Calculated properties

## lanthanum lutetium oxide (LaLuO₃) in R3̄c
SCAN results
enthalpy of formation: -3.83 eV per atom

## Ag₇Pt in C2/m
SevenNet-0 (machine-learned potential) results
volume per atom: 17.7 Å³ per atom

## Cs₂LiOsC₆N₆ in Fm3̄m
r²SCAN results
DOS near EF (about ±0.4 eV): 0.257 states/eV per atom
spin polarisation in the vicinity of the Fermi level: -82.30 %
maximum local spin moment: 0.419 μ_B

## PbGeSi₃ in Imm2
GGA-PBEsol results
calculated VBM–CBM gap: 0.00 eV

## HMnOI in Cmc2₁
PBEsol+U results
net magnetic moment μ: 0.00 μ_B/atom

## PbSn₂HgSe₄ in Cmmm
GGA-PBEsol results
volume per atom: 25.9 Å³ per atom

## V₂OH₂F₂ in C2/c, +2.4% shear strain between [010] and [001]
HSE results
calculated VBM–CBM gap: 2.78 eV

## Ni₄Ru₃Al in Pmmm, -0.75% biaxial strain in the (001) plane
GGA-PBEsol results
volume per atom: 11.8 Å³ per atom

## CaSiF6 in R-3
TPSS results
calculated smallest valence-to-conduction band gap at the same k-point: 8.217 eV

## MgCd₃SeTe₃ in Cm
GGA-PBEsol results
minimum optical phonon frequency ω_min at the Γ point (imaginary modes negative): 27.38 cm-1

## tellurium (Te) in Pm3̄m
HSE results
volume per atom: 31.5 Å³ per atom
measured: Te (P3121): volume = 33.94 Å³/atom (diffraction)

## HfZrW2C2N2 in C2/m
SevenNet-0 (machine-learned potential) results
isotropic shear modulus μ (Hill approximation): 50.40 GPa
E_VRH: 142.6 GPa
Hill-averaged Poisson ratio: 0.414
polycrystalline longitudinal sound velocity: 5.277 km/s
aggregate shear-wave velocity VS: 2.017 km/s
θD from the mean sound velocity: 301.3 K

## C8H10N2O3 in Cc, at 4 GPa
DD-r²SCANH results
calculated smallest valence-to-conduction band gap at the same k-point: 4.509 eV

## germanium dioxide (GeO₂) in P2₁/c
PET-OMAD-S (machine-learned potential) results
volume per atom: 14.2 Å³ per atom
measured: GeO2 (P42/mnm): volume = 9.26 Å³/atom (diffraction)

## NbVS₂Se₂ in P3̄m1
r²SCAN+rVV10 results
DOS near EF (about ±0.2 eV): 0.551 states/eV per atom
spin polarisation in the vicinity of the Fermi level: 39.47 %
maximum local spin moment: 1.278 μ_B
element-resolved orbital moment for the most magnetic element: -0.024 μ_B

## Ca5Ga2As4 in Cmce
HSE results
remark: doubtful: it includes the strain energy of another functional's geometry
enthalpy of formation: -0.92 eV per atom